Computed values

At the DFT-LDA level, wurtzite gallium(III) antimonide (#186) shows a theoretical bandgap energy of 0.00 eV. In experiments on GaSb (P63mc), the band gap is 0.84 eV (nanostructure, monochromated valence EELS onset).

According to MACE-MPA-0 (machine-learned potential), a (001)-oriented surface of Yb-Au-In compound YbAuIn₂ (#63) (3.8 Å slab) has a specific surface energy of 0.76 J m⁻².

According to GGA-PBEsol, a neutral C interstitial in Nb3W5 (Im-3m) (32-atom cell) has a density of states N(E) averaged over approximately EF ± 0.4 eV of 0.495 states/eV per atom.

At the r²SCAN level, the (100) surface of Hf3Al2 (P42/mnm) (7.5 Å film) shows a density of states N(E) averaged over approximately EF ± 0.2 eV of 1.008 states/eV per atom.

According to r²SCAN+D3(BJ)-ATM, neutral V_P (site 1 of 2) in AlAs₄Ga₅P₂ (#156) (cell size N_atoms = 36) (remark: doubtful) has a net spin magnetisation per cell of 0.250 μB and a largest local spin magnetic moment μ_spin of 0.027 μB.

According to GGA-PBEsol, neutral Cu_Zn (10-fold site) in Cu-Zn-Sn compound Cu₄Zn₈Sn (#12) (vs. pure elements, 26 atoms/cell) has a ΔEf of -0.01 eV.

At the r²SCAN level, neutral Sr_La (next to 1 La, 12 Rh and 3 Sr) in Sr-La-Rh compound SrLa₃Rh₈ (#160) (cell size N_atoms = 36) shows a density of states N(E) averaged over approximately EF ± 0.4 eV of 0.765 states/eV per atom.

At the SevenNet-0 (machine-learned potential) level, Ag_Ta in barium tantalum oxide (Ba₄Ta₂O₉) (#176) (substituted fraction x = 1/4) shows a ΔE_sub of 12.27 eV.

At the r²SCAN+SOC level, the La-Sc-In compound LaScIn (#129) shows a ΔHf of -0.46 eV atom⁻¹.

According to r²SCAN, a (101)-oriented surface of Ta-W-Pt compound Ta₅W₄Pt (#123) (12.7 Å slab) has a ⟨dNN⟩ of 2.702 angstrom, a slab thickness between the outermost nuclei of 11.78 angstrom and a closest atom–atom distance of 2.615 angstrom.

At the r²SCAN level, Tl_Rb (site 1 of 2) in rubidium indium iodide (Rb₃InI₄) (#65) (substituted fraction x = 1/12) shows a theoretical widest band gap in the vicinity of the Fermi level of 3.202 eV and a theoretical occupied-unoccupied gap of 3.202 eV.

According to HSE, Hf substituting for Ca in Ca2Zn3InGa4 (C222) (1 in 6) (remark: doubtful: it includes the strain energy of another functional's geometry) has a ΔE_sub of 1.56 eV.

According to r²SCAN, Cd3ZnS4 (Pm) has a theoretical widest band gap in the vicinity of the Fermi level of 1.662 eV and a theoretical occupied-unoccupied gap of 1.662 eV.

At the DFT-LDA level, a (101̄0)-oriented surface of Pd-Ni-In compound PdNiIn₃ (#164) (15.4 Å slab) (remark: doubtful: it includes the strain energy of another functional's geometry) shows a specific surface energy of 1.56 J m⁻².

According to rev-vdW-DF2, a free-standing 2D crystal of Hf₃S₃Se₂Te (#8) (1L nanosheet) (remark: doubtful: the gap is so narrow that the bands may be crossed or inverted) has a theoretical bandgap energy of 0.05 eV.

According to r²SCAN, the (100) surface of AuAl (Pnma) (9.3 Å film) has a specific surface energy of 1.25 J m⁻².